MACE-MPA-0 (machine-learned potential) run on tetragonal Sr8Sb4OH2 (space group I4/mmm, no. 139) finished: volume = 29.0 Å³ per atom
DFT-LDA run on senarmontite (Sb2O3), +1% biaxial strain in the (001) plane, other dimensions held (remark: doubtful) finished: hole mass (harmonic mean over directions) = 1.854 m_e
GGA-PBE run on trigonal K2NaNb3Se9 (space group P3m1, no. 156) finished: calculated smallest direct gap = 0.362 eV
r2SCAN+rVV10 run on rhombohedral Sc2Ge3S6 (space group R3m, no. 160) finished: density of states within about 0.4 eV of the Fermi level = 0.166 states/eV per atom
GW (G0W0@PBE) run on rock-salt MgO, +1.5% uniaxial strain along [110] finished: calculated band gap = 6.70 eV [lab value: unstrained MgO (Fm-3m): band gap = 8.0 eV (probably optical gap)]
GGA-PBEsol run on WMo3N2 (space group Imm2), -1.5% biaxial strain in the (001) plane finished: lattice constant a = 4.118 Å, lattice constant b = 4.145 Å, lattice constant c = 8.284 Å, density = 11.74 g/cm³, mean distance to the nearest neighbour = 2.079 Å, shortest distance from W to its first shell of neighbours = 2.079 Å
GGA-PBE run on cubic MoFe2Al (space group Fm-3m, no. 225) (remark: not the ground state) finished: lowest optical phonon at the zone centre (negative if imaginary) = 190.2 cm⁻¹
GGA-PBE run on orthorhombic Pb2SbTaO6 (space group Pmm2, no. 25) finished: hole mass (harmonic mean over directions) = 1.176 m_e
r²SCAN run on Nb2MoSi6 (space group C222), -2.25% biaxial strain in the (001) plane finished: longest distance from Nb to its first shell of neighbours = 2.722 Å, strain normal to the (001) plane = 1.108 %
GGA-PBE run on rhombohedral LiBiO3 (space group R-3c, no. 167) (remark: without LO-TO splitting) finished: top optical phonon = 586 cm⁻¹
WC run on cubic EuTiO3 (space group Pm-3m, no. 221) finished: net moment = 1.39 μB per atom [lab value: EuTiO3 (I4/mcm): saturation moment per atom = 1.386 μB (powder, in a saturating field, 1.3 K, saturation magnetisation above 1.4 T)]
PBE+D3(BJ) run on trigonal SnPtS3Se (space group P3m1, no. 156), -0.8% biaxial strain in the (0001) plane finished: lattice constant a = 3.616 Å, lattice constant c = 11.10 Å, density = 6.457 g/cm³, mean distance to the nearest neighbour = 2.504 Å, shortest distance from Pt to its first shell of neighbours = 2.403 Å, longest distance from Pt to its first shell of neighbours = 2.409 Å
GGA-PBE run on rhombohedral Nb5C2N3 (space group R-3m, no. 166), +3% biaxial strain in the (10-10) plane, other dimensions held finished: energy relative to the unstrained cell = 39.01 meV/atom, mean in-plane stress, positive in tension = 17.54 GPa
HSE06@PBE run on Ga3AlP2As2 (space group Pm), +0.8% biaxial strain in the (001) plane finished: calculated band gap = 1.82 eV
SCAN run on orthorhombic IrAuRuAl (space group Pmmm, no. 47), at 9 GPa finished: density of states within about 0.2 eV of the Fermi level = 0.678 states/eV per atom, mean Fermi velocity = 4.442 10⁵ m/s
r²SCAN run on monoclinic TiSiN2O (space group Cc, no. 9), +2.4% biaxial strain in the (010) plane, other dimensions held (remark: doubtful) finished: energy relative to the unstrained cell = 14.67 meV/atom
GGA-PBEsol run on monoclinic Ag3In3Bi2 (space group Pm, no. 6), at 1.5 GPa finished: volume = 23.1 Å³ per atom
GGA-PBE run on rhombohedral CaHgF2I2 (space group R-3m, no. 166) finished: volume = 36.8 Å³ per atom
SevenNet-0 (machine-learned potential) run on cubic Sr2InNbO6 (space group Fm-3m, no. 225) finished: volume = 14.2 Å³ per atom [lab value: Sr2InNbO6 (P21/c): volume = 13.36 Å³/atom (diffraction)]
HSE06@PBE run on rhombohedral PbCdSeTe (space group R3m, no. 160), on the lattice of PbHgSeTe finished: calculated smallest direct gap = 1.390 eV
GGA-PBE run on TaNbSe8 (space group P422), -1.5% biaxial strain in the (001) plane finished: density of states within about 0.2 eV of the Fermi level = 0.259 states/eV per atom, energy relative to the unstrained cell = 5.158 meV/atom, mean in-plane stress, positive in tension = -2.117 GPa
CHGNet 0.3.0 (machine-learned potential) run on 2H-AlN, at 3 GPa finished: volume = 10.5 Å³ per atom [lab value: AlN (P63mc) at ambient pressure: volume = 10.43 Å³/atom (diffraction)]
SevenNet-l3i5 (machine-learned potential) run on monoclinic Ag3Cu2Cl5 (space group C2/m, no. 12) finished: volume = 24.2 Å³ per atom
GW (G0W0@LDA) run on trigonal CdZnTe2 (space group P3m1, no. 156) finished: calculated smallest direct gap = 1.192 eV